How well do first-principles methods describe Ba2YCu4O8 (Cmmm)?

### Bulk modulus
| source | value | notes |
|---|---|---|
| measured | 108.4 GPa | powder, synchrotron X-ray diffraction in helium at room temperature |
| PET-OMat, Reuss's bound at 300 K, on a structure that the potential relaxed and DFT didn't | 86.5 GPa | calculated |
| GGA-PBEsol | 122 GPa | calculated |
| HSEsol | 124 GPa | calculated |
| HSE06+D3, Reuss's bound, as under hydrostatic pressure | 118 GPa | calculated |
| r²SCAN | 118 GPa | calculated |
| HSEsol, Reuss's bound, as under hydrostatic pressure | 118 GPa | calculated |
| r2SCAN+rVV10 | 126 GPa | calculated |
| PBEsol, Reuss's bound at 300 K, on the crystal relaxed again in that | 107 GPa | calculated |
| revPBE+D3 | 110 GPa | calculated |
| DFT-LDA | 138 GPa | calculated |
| vdW-DF3-opt2 | 118 GPa | calculated |
| BEEF-vdW, Reuss's bound, as under hydrostatic pressure | 88 GPa | calculated |
| r2SCANh, Reuss's bound, as under hydrostatic pressure | 111 GPa | calculated |
| revTPSS | 125 GPa | calculated |